Computed values

When Tl2O (thallium(I) oxide) (R-3m) is calculated with r2SCAN+rVV10, the cell volume per atom is 22.7 A^3/atom. Measurements on it find a volume of 22.51 Å³/atom (diffraction).
We ran DFT-PBE on Li2CrCl4 (C2/m) and found that its cell volume per atom is 20.5 A^3/atom. In the lab, Li2CrCl4 (C2/c) shows a volume of 20.39 Å³/atom (diffraction).
When KMnF4 (potassium tetrafluoromanganate(III)) (P-1) is calculated with r2SCAN+rVV10 (remark: the magnetic order is undecided), the maximum local magnetic moment is 3.19 μ_B, the saturation magnetization is 0.00 T and the energy of the lowest non-ferromagnetic order relative to the ferromagnetic state is 0.0 meV per magnetic atom. Measurements on KMnF4 (P21/c) find an ordered moment of 2.83 μB (for Mn, 1.5 K, neutron powder diffraction).
When ScMn2 (Ama2) is calculated with DFT-r2SCAN, the incompressibility is 65 GPa.